First-principles data

Within r2SCAN+D3(BJ), LiSi (space group P3m1) is found to have a volume of 16.9 Å³ per atom. Measurements on LiSi (I41/a) find a volume of 15.70 Å³/atom (293 K, diffraction).